Computed values

compound; space group; system; measured; method; calculated band gap [eV]
platinum monoboride; No. 141; -; -; r2SCAN+SOC; 0.00
Al2BAs3; No. 119; in the unit cell of Al2BP3; -; LDA; 0.40
Cu2HgGeS2Te2; No. 42; (010) biaxial strain, ε∥ = +1.6%, ε⊥ = 0; -; PBEsol; 0.00
barium gallium germanide (BaGa4Ge3); No. 123; -; -; AM05; 0.00
germanium monoselenide; No. 166; -; GeSe (Pnma): band gap = 1.0 eV (single crystal, optical absorption); HSEsol; 0.20
KCaAt3; No. 194; -; -; LDA (VWN); 2.04
fcc copper; -; ε = +2% along [001], all other strain components zero; unstrained Cu (Fm-3m): band gap = 0 eV (a metal, no gap); AM05; 0.00
In4As3Sb; Amm2; -; -; HSE06; 0.00
ZrCoNi4; F-43m; at 2.5 GPa; -; r2SCAN+rVV10; 0.00
ordered Mg0.5Cd0.5GeP1.5As0.5; No. 1; uniaxially strained by +3% along [010]; -; rVV10; 0.87
ScIrNiIn intermetallic; No. 216; -; -; PBEsol+DMFT; 0.00
K2TeO3; P321; -; -; HSE06; 4.68
TiZn3; P63/mmc; -; -; HSE06; 0.00
yttrium copper oxide (Y3CuO6); No. 10; -; -; r2SCAN+D3(BJ); 1.10
BeHF; No. 24; -; -; rVV10; 6.30
Ga3BP3Sb; P3m1; -; -; LDA; 0.00
CaHf2Ir2 intermetallic; No. 139; -; -; PBEsol; 0.00
Zn2ScGa3O8; R-3m; -; -; r2SCAN; 3.26
MgMoO4; Cmcm; -; MgMoO4 (C2/m): optical gap = 4.97 eV (the energy at which the edge's Urbach tails converge, from 100 to 500 K, by optical absorption, on a single crystal); LDA; 3.75
hafnium cobalt nickel silicide (HfCoNiSi3); No. 160; -; -; r2SCAN; 0.00
Nb2Sn intermetallic; No. 65; -; -; HSE06; 0.00
delafossite copper(I) gallium oxide; No. 166; under biaxial strain of +0.5% in the (10-10) plane; unstrained CuGaO2 (R-3m): band gap = 2.55 eV (powder, optical absorption); GW (G₀W₀@PBEsol); 2.07
BeCd2HgTe4; I-42m; -; -; HSE06; 1.50
TaAgCo2 intermetallic; No. 123; in the unit cell of TaAgAl2; -; HISS+SOC; 0.00